Calculated properties

[PBEsol] Gd2CN2O2 [P-3m1], +1.6% biaxial strain in the (0001) plane, other dimensions held: mean distance to the closest neighbouring atom = 1.836 Å, shortest Gd–X distance (X in the first shell) = 2.286 Å, maximum first-shell bond length around gadolinium = 2.608 Å
[r2SCAN+D4] C28H18N2O2 [P21/c], at 3 GPa: computed direct band gap = 0.282 eV [observed: C28H18N2O2 (P21/c): optical gap 1.7 eV (film, UV-vis absorption edge)]
[rVV10] C6H18Cr2N12 [R-3] (remark: without LO-TO splitting): maximum zone-center phonon frequency (no LO-TO splitting) = 3391 1/cm
[LDA] Na3CrCl6 [P-31c]: largest single-site spin moment (m_max) = 2.705 μ_B
[PBEsol] SrPt4Sn [F-43m]: volumetric mass density = 14.67 g cm⁻³, mean distance to the closest neighbouring atom = 2.852 Å, cell length a = 7.645 Å, average distance from the Pt site to its 6 nearest neighbors = 2.703 Å
[r2SCAN] MnHgTe2 [R-3m], spins up-up-down-down (remark: doubtful): ΔE vs. the calculation with initially parallel spins = 100.8 meV per Mn atom
[SCAN] Pd2Zn3 [P-3m1], +2% biaxial strain in the (0001) plane: density of electronic states g(E) within roughly 0.2 eV on either side of the Fermi level = 0.350 states/eV per atom
[r2SCAN+rVV10] Sn2PtS6 [P-3m1]: E_f = -0.55 eV per atom
[HSE06] In2Si2P3Br3, sheet (remark: doubtful): electron affinity = 3.81 eV
[PBEsol] Hf2S2SeTe [Cm], Cm order with 50% unlike pairs (remark: doubtful: it includes the strain energy of another functional's geometry): energy relative to the Pm ordering with 60% unlike pairs = -12.28 meV atom⁻¹
[EAM (force field)] Co2Cu2Ni3 [Cm] (remark: without LO-TO splitting): maximum zone-center phonon frequency (no LO-TO splitting) = 288 1/cm
[MACE-MPA-0+D3(BJ) (machine-learned potential)] Ba2HfO4 [I4/mmm], at 15 GPa: K0 = 183 GPa
[OFR2] ordered GaTe0.25S0.75 [Pm], +2.25% shear strain between [100] and [010]: computed direct band gap = 1.256 eV
[LDA] TaFeTe2 [P3m1], spins 120° spiral (remark: doubtful: it includes the strain energy of another functional's geometry): ΔE vs. the FM-start solution = -4.533 meV per Fe atom
[SevenNet-l3i5 (machine-learned potential)] Ba2HfGeO6 [P4/mmm]: G_VRH = 100.4 GPa, E_Hill = 246.7 GPa, C11 = 281.6 GPa, C12 = 88.30 GPa, C13 = 90.61 GPa, C33 = 261.9 GPa
[HSE06] PdSnSe4 [C2/m], started as P-1 (remark: doubtful: it includes the strain energy of another functional's geometry): energy per atom referenced to the C2/m structure = 0.01 meV atom⁻¹
[LDA] Pb5S2I6 [C2/m]: orientationally averaged effective hole mass (harmonic average) = 0.754 m₀
[r2SCAN] CoAuCuBi3 [P-3m1], -0.8% biaxial strain in the (11-20) plane: density of electronic states g(E) within roughly 0.4 eV on either side of the Fermi level = 0.598 states/eV per atom, energy relative to the unstrained structure = 1.137 meV atom⁻¹, average in-plane stress (tensile positive) = -0.967 GPa
[HSE06] MgY2Zn2Cd2 [P-1]: computed E_gap = 0.00 eV
[r2SCAN] Si6CSn4Ge [P1], -1.5% biaxial strain in the (010) plane: energy relative to the unstrained structure = 5.531 meV atom⁻¹, average in-plane stress (tensile positive) = -2.679 GPa
[SCAN+rVV10] Rb2PdHg2Cl8 [C2/m]: electron effective mass m* = 1.72 m₀
[PBEsol] PbZrSe3 [Pm-3m]: power reflection coefficient at 589 nm = 51.53 %, index of refraction at 589 nm = 3.368, 589 nm extinction coefficient = 2.952, index of refraction at 193 nm = 1.289, 193 nm extinction coefficient = 1.504
[AM05] Al2SSe2 [I41md], at 4 GPa: electron effective mass m* = 0.42 m₀
[HISS] IrSnTe4 [C2/m]: density of electronic states g(E) within roughly 0.4 eV on either side of the Fermi level = 0.362 states/eV per atom
[r2SCAN] CoGe2 [Cmce]: density of electronic states g(E) within roughly 0.4 eV on either side of the Fermi level = 0.392 states/eV per atom
[r2SCAN] Hg2Zn5Se7 [I-4m2]: orientationally averaged effective hole mass (harmonic average) = 0.241 m₀
[PBEsol] HfHgGa2 [P4/mmm] (remark: without LO-TO splitting): maximum zone-center phonon frequency (no LO-TO splitting) = 189 1/cm
[r2SCANh] C16H22Se8 [P-1] (remark: doubtful): computed E_gap = 0.87 eV
[PBEsol] Cd4Sb2S [I4/mmm]: density of electronic states g(E) within roughly 0.2 eV on either side of the Fermi level = 0.407 states/eV per atom
[PBEsol+DMFT] Y2Nb2CSi2 [C2/m]: maximum long-time d-shell magnetic moment in the paramagnetic phase = 0.119 μ_B, maximum instantaneous local moment of a d shell = 1.703 μ_B, quasiparticle mass enhancement 1/Z = 1.057
[HSE06+D3] C4H12Si [Pnma]: computed E_gap = 7.20 eV
[PET-OMat-S (machine-learned potential)] AgCu8 [P-31m], +1% uniaxial strain along [1-100], other dimensions held: energy relative to the unstrained structure = 0.762 meV atom⁻¹, uniaxial stress (+ tensile, − compressive) = 1.928 GPa